Computed values

With DFT-r2SCAN, we obtain for Cd3F2Br4 [I4/mmm, no. 139] (remark: without LO-TO splitting) an ω_max(Γ) of 495 1/cm.
Calculations on CuPt-ordered Ga2PAs [R3m] (on the lattice of Al2PAs) with DFT-PBE yield a mh* (harmonic average over directions) of 0.120 m_e.
Calculations on MgCdPb2O4 [P4mm] (at 4 GPa) with rev-vdW-DF2 yield a unit cell dimension a of 4.089 Å, a unit cell dimension c of 7.501 Å, a calculated density of 8.142 g/cm3, a ⟨dNN⟩ of 2.183 Å, a minimum first-shell distance around Cd of 2.172 Å and a maximum distance from Cd to its first-shell neighbors of 2.172 Å.
Calculations on stannic oxide (SnO2) [C222_1, no. 20] with DFT-r2SCAN yield an atomic volume of 22.8 Å^3/atom. In experiments on SnO2 (P42/mnm), the volume is 11.91 Å³/atom (diffraction).
Calculations on MoGeSi [I4mm, no. 107] (-2% biaxial strain in the (001) plane) with DFT-PBEsol yield a relative change in the (001) interplanar spacing of 0.968 %.
With HSE06@PBE, we obtain for thallium(I) iodide (TlI) [Fm-3m, no. 225] a theoretical energy band gap of 2.72 eV. In the lab, TlI (Cmcm) shows a band gap of 2.79 eV.
Calculations on a sheet of Sn3PbO4 (tin lead oxide) (+1.6% uniaxial strain in its plane, at right angles to a shortest lattice vector) with DFT-PBEsol (remark: without LO-TO splitting) yield an ω_max(Γ) of 513 1/cm.
With DFT-r2SCAN, we obtain for BaMn3Fe4O12 (barium manganese iron oxide) [C2/m, no. 12] a maximum local spin moment of 3.980 μ_B.
Calculations on Al4NP2As [Amm2] (at 8 GPa) with DFT-PBEsol yield a theoretical energy band gap of 0.00 eV.
With rev-vdW-DF2, we obtain for ZnGe2HfO5 [P3m1, no. 156] a unit cell dimension a of 3.210 Å, a unit cell dimension c of 15.19 Å, a calculated density of 5.747 g/cm3 and a ⟨dNN⟩ of 2.025 Å.
Calculations on rocksalt rubidium chloride [Fm-3m, no. 225] (+3% biaxial strain in the (001) plane, other dimensions held) with DFT-PBEsol yield a theoretical energy band gap of 4.70 eV. When unstrained RbCl (NaCl type, Fm-3m) is measured, the band gap is 8.2 eV.
Calculations on ordered Mg0.5Cd0.5Ca4Se5 [P3m1, no. 156] with MACE-MPA-0 (machine-learned potential) yield a bulk elastic modulus of 41 GPa.
With DFT-PBEsol, we obtain for a sheet of HgSbSeS2 (+0.8% biaxial strain in its plane) a VBM depth below vacuum of 5.88 eV.
With DFT-PBE, we obtain for Bi2RuAlO6 (bismuth ruthenium aluminum oxide) [Fm-3m, no. 225] (at 6 GPa) (remark: doubtful) a maximum local spin moment of 0.200 μ_B.
Calculations on cubic perovskite BZO (+2.25% uniaxial strain along [001]) with DFT-PBE yield a theoretical energy band gap of 3.06 eV. As measured, unstrained BaZrO3 (perovskite, Pm-3m) has a band gap of 5.0 eV (powder, optical spectroscopy).
Calculations on Cr2Co4Ta2Si7 (chromium cobalt tantalum silicide) [I4/mmm, no. 139] with DFT-PBE yield a net magnetization of 0.00 μ_B/atom.
Calculations on Ru5Pt3 intermetallic [P-6m2, no. 187] (-2% biaxial strain in the (0001) plane) with DFT-r2SCAN yield a relative change in the (0001) interplanar spacing of 1.574 %.
With DFT-r2SCAN, we obtain for face-centered cubic hafnium an atomic volume of 22.3 Å^3/atom. Measurements on Hf (P63/mmc) find a volume of 22.35 Å³/atom (diffraction).
With DFT-PBEsol, we obtain for Ag5AsBr2 [R-3m, no. 166] a density of states within about 0.2 eV of the Fermi energy of 0.211 states/eV per atom.
With MACE-MPA-0 (machine-learned potential), we obtain for Ce2MnN2Cl2 [I4/mmm] an atomic volume of 17.3 Å^3/atom.
With DFT-PBE, we obtain for Lu4O3Se3 [Cm, no. 8] a mh* (harmonic average over directions) of 0.463 m_e.
With PBE+D3(BJ), we obtain for HfSSe [C2/m] (+1.2% shear strain between [010] and [100]) (remark: without LO-TO splitting) an ω_max(Γ) of 309 1/cm.
With r2SCAN+D3(BJ), we obtain for NbWSe4 (niobium tungsten selenide) [P-3m1, no. 164] (-2.4% biaxial strain in the (0001) plane, other dimensions held) a ⟨dNN⟩ of 2.545 Å, a minimum first-shell distance around Nb of 2.562 Å and a maximum distance from Nb to its first-shell neighbors of 2.563 Å.
With MACE-MPA-0 (machine-learned potential), we obtain for CaHfPd4P4 (calcium hafnium palladium phosphide) [C2/m, no. 12] (+1% uniaxial strain along [010]) a strain-induced change in total energy of 0.501 meV per atom and an axial stress under uniaxial loading (tensile positive) of 1.013 GPa.